According to DFT-r2SCAN, orthorhombic YNbCo2Ge2Si2 [Immm, No. 71] has a ρ_calc of 6.75 g/cm^3, an energy above the convex hull of competing phases of 132 meV atom⁻¹, a cohesion energy of 5.14 eV atom⁻¹ and a density of states at the Fermi level of 0.41 per eV per atom. At the r2SCAN+rVV10 level, orthorhombic Rb2B4O7 [Fdd2, No. 43] shows a cell volume per atom of 13.9 A^3/atom. In experiments on Rb2B4O7 (P-1), the volume is 12.80 Å³/atom (diffraction). At the r2SCAN+rVV10 level, monoclinic TlGeI2Cl [Pm, No. 6] shows a ρ_calc of 5.10 g/cm^3, an energy above the convex hull of competing phases of 53 meV atom⁻¹ and a cohesion energy of 2.76 eV atom⁻¹. At the a constant relaxation time in r2SCAN with spin-orbit coupling level, trigonal Li2ZrP2 [P-3m1, No. 164] (temperature: 600) shows an undoped Seebeck coefficient at 600 K of 1 μV/K. According to DFT-PBEsol, tetragonal YCo2B2C [I4/mmm, No. 139] has a formation energy per atom of -0.49 eV atom⁻¹. According to DFT-HSE06, NaLi2H3 [C2/m] has a theoretical smallest valence-to-conduction band separation at the same k-point of 4.80 eV. At the DFT-HSE06 level, SiO2 [Fd-3m] shows a theoretical smallest valence-to-conduction band separation at the same k-point of 7.16 eV. In the lab, SiO2 (P42/mnm) shows an optical gap of 8.75 eV (single crystal, 290 K, optical absorption threshold). At the DFT-r2SCAN level, hexagonal YRu3Si2 [P6/mmm, No. 191] (remark: the magnetic order is undecided) shows a largest local moment of 0.34 μB, a saturation magnetization of 0.12 T, an absolute value of the spin polarization at EF of 22 % and a ferromagnetic stabilization energy relative to the lowest competing magnetic order of 3 meV per magnetic atom.